DFT results

crystal	symmetry	system	theory	remark	magnetization M [Bohr magnetons per atom]	experiment
Fe3Al	I4/mmm	spins ferromagnetic	OFR2	-	1.5	Fe3Al (Fm-3m): saturation moment per atom = 1.3 μB
Mn2Co3In	P-3m1	-	SOGGA	-	1.3	-
CaCe3Se4	Cmmm	-	WC	-	0.4	-
Mn2GeI6	C2/m	-	r2SCAN	-	1.1	-
NaRuO3	R-3c	-	WC	not the ground state	0.1	-
PuAu5	P6/mmm	-	HSE06	-	0.9	-
NbCr3C4	Pm-3m	-3% (001) biaxial strain, out-of-plane dimension fixed	SCAN+rVV10	-	0.8	-
InCrBF6	P1	parallel spin configuration	r2SCAN	-	0.4	-
ilmenite NiTiO3	R-3	uniaxial strain ∥ [0001]: +1%	PBEsol	-	0.4	unstrained NiTiO3 (R-3): saturation moment per atom = 0.446 μB (in a saturating field, 1.5 K, pulsed-field magnetisation)
Ti2Fe2Ir2SnAl	P-4m2	-2% uniaxial strain along [110]	HISS	-	0.1	-
MnNi2	P21/m	+3% uniaxial strain along [100], other dimensions held	PBEsol	-	0.0	-
VNi7	P-6m2	in the unit cell of HfNi7	rVV10	-	0.0	-
Li2MnSiSe4	I-42m	ε_biax = +0.75% in the (001) plane	AM05	-	0.6	-
bcc Fe	-	parallel spin configuration	PBEsol	-	2.1	Fe (Im-3m): saturation moment per atom = 2.22 μB (ground state)
Fe3Pt2	I4/mmm	-	r2SCAN+rVV10	-	1.9	-
Mg7MnO8	P4/mmm	uniaxial strain ∥ [110]: +1%	HSE06	-	0.3	-
Sr2Ag2CoO2Se2	I4/mmm	-	r2SCAN	-	0.3	-
U2NiZnSn2	P-6m2	+3% biaxial strain in the (0001) plane, other dimensions held	r2SCAN	-	1.1	-
Ru2Ir9Co	P4/mmm	ε_biax = +2.4% in the (001) plane	LDA (VWN)	doubtful	0.0	-
MgNiAg4Si2S8	Amm2	-	r2SCAN	-	0.1	-
CrPt	P4/mmm	uniaxial strain ∥ [001]: -3%	mBEEF	-	0.0	-
Mg4MnSe4Te	I-4	-	BEEF-vdW	-	0.5	-
PbRuO3	P63/mmc	in the unit cell of BaRuO3	HSE06	-	0.3	-
L10 FeNi	-	uniaxial strain ∥ [001]: +2.4%	PBEsol+SOC	-	1.6	unstrained Fe0.5Ni0.5 (alloy, Fm-3m): saturation moment per atom = 1.56 μB (single crystal, 300 K, disordered, volume magnetization)